First-principles data

[r2SCAN meta-GGA] Cu3Au-type PtNi3: mean atomic volume = 11.9 A^3/atom
[MACE-MPA-0 (machine-learned potential)] SnSeO4 in Pnma: VRH shear modulus G = 8.69 GPa, VRH Young's modulus = 22.78 GPa, ν_VRH = 0.311, isotropic aggregate VP = 2.728 km s⁻¹, speed of sound (shear waves, polycrystal) = 1.430 km s⁻¹, elastic-constant Debye temperature TD = 185.0 K
[DFT (PBEsol)] tetragonal Ba2TaSnO6 in P4/mmm, ε_biax = +4.5% in the (001) plane, all other strains zero (remark: doubtful: the k-mesh, or the interpolation on it, may be too coarse): shortest O–neighbor distance in the first coordination shell = 1.886 Å, largest O–ligand distance in the first coordination shell = 2.278 Å
[DFT (PBE)] orthorhombic CaMgCo2Al8 in Cmmm, (001) plane strained biaxially by -1%: electronic density of states near the Fermi level (within about 0.4 eV) = 0.295 states/eV per atom, elastic strain energy = 1.624 meV/atom, average in-plane stress (tensile positive) = -1.434 GPa
[GFN1-xTB (tight binding)] monoclinic Ga10P8SbAs in Pm: mean atomic volume = 23.2 A^3/atom
[PBE+D4] tetragonal Mg6AuAg in P4/mmm, P4/mmm ordering, 67% unlike pairs (remark: doubtful: it includes the strain energy of another functional's geometry): energy relative to the P4/mmm ordering with 33% unlike pairs = 3.326 meV/atom
[DFT (PBEsol)] trigonal CdZnSSe in P3m1, +1.2% [0001] uniaxial strain: mean transverse normal strain = -0.378 %
[SevenNet-l3i5 (machine-learned potential)] CsCl-type LiPd in Pm-3m: elastic-constant Debye temperature TD = 236.4 K
[PET-OMAD-S (machine-learned potential)] monoclinic W2MoSi4Ge2 in C2, (001) plane strained biaxially by -1.2%: elastic strain energy = 4.617 meV/atom, average in-plane stress (tensile positive) = -4.599 GPa
[r2SCAN meta-GGA] PtSe2, isolated sheet, in-plane uniaxial ε = +1%, ⊥ shortest lattice translation, other dimensions kept constant: electron affinity (EA) = 4.41 eV
[PBE+D3(BJ)] tetradymite-type Sb2SeTe2, ε_biax = +3% in the (0001) plane, all other strains zero: calculated energy gap = 0.00 eV [lab value: unstrained Sb2SeTe2 (R-3m): band gap = 0.34 eV (296 K, optical transmission)]
[DFT (PBE)] tetragonal TaNi3 in I4/mmm, constrained to the TaPd3 lattice: calculated energy gap = 0.00 eV